Calculated properties

GGA-PBEsol gives AgO (silver(I,III) oxide) (P4_2/mmc, no. 131) (-0.8% biaxial strain in the (001) plane) an a-axis lattice constant of 3.201 Å, a unit-cell parameter c of 5.524 Å, a calculated density of 7.269 g/cm^3, an average nearest-neighbour interatomic distance of 2.114 Å, a minimum first-shell distance around O of 2.114 Å and a longest O bond length in the first coordination shell of 2.114 Å. Experimentally, unstrained AgO (P21/c) has a density of 7.4 g/cm³ (pycnometer).

PBE+D3(BJ) gives NbWSSe3 (P3m1, no. 156) (+2% biaxial strain in the (0001) plane) an a-axis lattice constant of 3.385 Å, a unit-cell parameter c of 12.38 Å, a calculated density of 7.380 g/cm^3, an average nearest-neighbour interatomic distance of 2.532 Å, a minimum first-shell distance around S of 2.466 Å and a longest S bond length in the first coordination shell of 2.466 Å.

PBE+U predicts that Na6VO5 (Cmcm, no. 63) has an a-axis lattice constant of 10.38 Å, a lattice parameter b of 5.634 Å and a unit-cell parameter c of 10.64 Å.

r²SCAN gives ω-tungsten diboride an a-axis lattice constant of 3.013 Å, a unit-cell parameter c of 13.98 Å, a calculated density of 12.42 g/cm^3, an average nearest-neighbour interatomic distance of 1.937 Å, a minimum first-shell distance around W of 2.217 Å and a longest W bond length in the first coordination shell of 2.364 Å. Measurements on it find a = 2.984, c = 13.886 Å (polycrystal, powder XRD). Measurements on WB2 (hexagonal) find a density of 12.75 g/cm³.

GGA-PBEsol predicts that GaAl5N6 (P3m1, no. 156) has an a-axis lattice constant of 3.124 Å, a unit-cell parameter c of 15.06 Å, a calculated density of 3.764 g/cm^3 and an average nearest-neighbour interatomic distance of 1.899 Å.

GGA-PBE gives AuCuSn2 (P-3m1) (-0.75% uniaxial strain along [1-100]) an a-axis lattice constant of 4.285 Å, a unit-cell parameter c of 5.350 Å, a calculated density of 9.655 g/cm^3, an average nearest-neighbour interatomic distance of 2.718 Å, a minimum first-shell distance around Sn of 2.761 Å and a longest Sn bond length in the first coordination shell of 2.879 Å. Experiment gives unstrained AuCuSn2 (P-3m1) a = 4.26, c = 5.269 Å (single crystal, X-ray diffraction).

r²SCAN predicts that TiTa2Nb3N6 (P3m1) (+0.8% biaxial strain in the (0001) plane) has an a-axis lattice constant of 2.965 Å, a unit-cell parameter c of 17.05 Å, a calculated density of 9.882 g/cm^3, an average nearest-neighbour interatomic distance of 2.218 Å, a minimum first-shell distance around Ta of 2.205 Å and a longest Ta bond length in the first coordination shell of 2.237 Å.

PBE+D3(BJ) gives ordered HfS0.5SeTe0.5 (P3m1, no. 156) (at 0.5 GPa) an a-axis lattice constant of 3.699 Å, a unit-cell parameter c of 12.24 Å, a calculated density of 7.721 g/cm^3, an average nearest-neighbour interatomic distance of 2.654 Å, a minimum first-shell distance around Hf of 2.548 Å and a longest Hf bond length in the first coordination shell of 2.871 Å.

GGA-PBEsol predicts that ScBi2FeO6 (R3) (remark: not the ground state) has an a-axis lattice constant of 5.641 Å, a unit-cell parameter c of 14.07 Å, a calculated density of 7.899 g/cm^3, an average nearest-neighbour interatomic distance of 2.055 Å, a minimum first-shell distance around O of 1.952 Å and a longest O bond length in the first coordination shell of 2.492 Å.

GGA-PBEsol predicts that RuPdNi2Ge4 (Pm, no. 6) has an a-axis lattice constant of 5.673 Å, a lattice parameter b of 3.227 Å, a unit-cell parameter c of 6.207 Å, a calculated density of 8.992 g/cm^3, an average nearest-neighbour interatomic distance of 2.398 Å and a lattice parameter β (conventional cell) of 90.20 deg.

GGA-PBE gives ordered Ta0.25Nb0.75As0.5P0.5 (Cm, no. 8) an a-axis lattice constant of 12.08 Å, a lattice parameter b of 3.403 Å, a unit-cell parameter c of 6.824 Å, a calculated density of 8.280 g/cm^3, an average nearest-neighbour interatomic distance of 2.561 Å and a lattice parameter β (conventional cell) of 106.2 deg.

GGA-PBE predicts that Bi2Te (P-3m1, no. 164) (+1.5% biaxial strain in the (0001) plane) has an a-axis lattice constant of 4.504 Å, a unit-cell parameter c of 24.49 Å, a calculated density of 8.423 g/cm^3, an average nearest-neighbour interatomic distance of 3.149 Å, a minimum first-shell distance around Bi of 3.100 Å and a longest Bi bond length in the first coordination shell of 3.484 Å.

GGA-PBEsol gives beta-Ge3N4 (P63/m) an a-axis lattice constant of 8.094 Å, a unit-cell parameter c of 3.098 Å, a calculated density of 5.176 g/cm^3, an average nearest-neighbour interatomic distance of 1.846 Å, a minimum first-shell distance around N of 1.843 Å and a longest N bond length in the first coordination shell of 1.859 Å. When Ge3N4 (P63/m) is measured, a = 8.028, c = 3.077 Å (β). When Ge3N4 (hexagonal) is measured, the density is 5.25 g/cm³ (powder, 298 K).

GGA-PBEsol gives PNbO4 (Cmmm, no. 65) an a-axis lattice constant of 6.507 Å, a lattice parameter b of 6.535 Å, a unit-cell parameter c of 2.662 Å, a calculated density of 5.513 g/cm^3 and an average nearest-neighbour interatomic distance of 1.763 Å.

GGA-PBE gives CuNi2O3 (P-3m1) an a-axis lattice constant of 2.968 Å, a unit-cell parameter c of 7.377 Å, a calculated density of 6.753 g/cm^3 and an average nearest-neighbour interatomic distance of 2.078 Å.

GGA-PBE gives AlAg (C2/m) (-1% biaxial strain in the (100) plane) an a-axis lattice constant of 9.881 Å, a lattice parameter b of 2.911 Å, a unit-cell parameter c of 4.735 Å, a calculated density of 6.629 g/cm^3, an average nearest-neighbour interatomic distance of 2.768 Å and a minimum first-shell distance around Ag of 2.768 Å.